Calculated properties

1. Heusler MnCo₂Sb: LDA (VWN) magnetization M 1.4 μB per atom
2. trigonal CoCuIn₃ (space group P3m1, trigonal), +2% biaxial strain parallel to (11-20): SCAN density of states within about 0.2 eV of the Fermi energy 0.352 states/eV per atom
3. tetragonal MgAg₂GeS₄ (space group I-4, tetragonal): PBEsol+D3(BJ) calculated VBM–CBM gap 1.2 eV
4. BiSBr (space group P21/m), +1.6% biaxial strain in the (100) plane, other dimensions held: GW (G0W0 from PBE) calculated VBM–CBM gap 2.3 eV; vs lab value: unstrained BiSBr (Pnma): band gap = 1.95 eV (experimental value quoted from Springer Materials)
5. monoclinic SiSe₂ (silicon diselenide) (space group Cc, monoclinic): PBEsol V/N 27 Å^3/atom; vs lab value: SiSe2 (Ibam): volume = 28.25 Å³/atom (diffraction)
6. tetragonal ordered Si₀.₁Ge₀.₉ (space group I-4m2, tetragonal): r2SCAN (remark: without LO-TO splitting) highest-frequency Γ mode without LO–TO splitting 398 cm^-1
7. sphalerite (zinc sulfide), +1% biaxial strain parallel to (111): MS-PBEl V/N 20 Å^3/atom; vs lab value: unstrained ZnS (F-43m): volume = 19.84 Å³/atom (diffraction)
8. NbAg5 (space group P4/mmm): MACE-MPA-0 (machine-learned potential) (remark: without LO-TO splitting) highest-frequency Γ mode without LO–TO splitting 157 cm^-1
9. trigonal Mg₂SCl₂ (space group P-3m1, trigonal): r2SCAN+D3(BJ) formation energy per atom -2.0 eV atom⁻¹
10. Cs2TlVSe4 (space group I-42m): evGW0@PBEsol calculated VBM–CBM gap 3.5 eV
11. RbKLi2Se2 (space group P4mm): PBEsol average electron effective mass 0.26 m0
12. orthorhombic Ta₂Co₃Ru₃ (space group Fmmm, orthorhombic): SevenNet-0 (machine-learned potential) polycrystalline shear modulus in the Voigt-Reuss-Hill approximation 52.97 GPa, isotropic Young's modulus in the Voigt–Reuss–Hill (VRH) scheme 147.8 GPa, max. Γ phonon freq. (computed cell) 227.6 cm^-1, mixing energy relative to TaCo₃ and TaRu₃ in the Pm-3m structure 42.71 meV per atom, Hill-averaged Poisson ratio 0.395, longitudinal wave velocity of the polycrystalline aggregate 4.866 km s⁻¹
13. rhombohedral Ti₂IrN (space group R-3m, rhombohedral): rev-vdW-DF2 calculated VBM–CBM gap 0.0 eV
14. monoclinic ordered Sc₀.₃₇₅In₀.₃₇₅Al₀.₂₅N (space group P2/m, monoclinic), uniaxial strain ε = -2% along [010]: r2SCAN V/N 11 Å^3/atom
15. trigonal ZrNb₂ReS₈ (space group P3m1, trigonal): vdW-DF-cx (remark: doubtful: it includes the strain energy of another functional's geometry) formation energy per atom -1.1 eV atom⁻¹
16. orthorhombic CdGdPtGe₂ (space group F222, orthorhombic): PBEsol+U density of states within about 0.4 eV of the Fermi energy 0.240 states/eV per atom, spin polarization ratio near the Fermi energy -0.84 %, largest local spin magnetic moment μ_spin 6.921 μ_B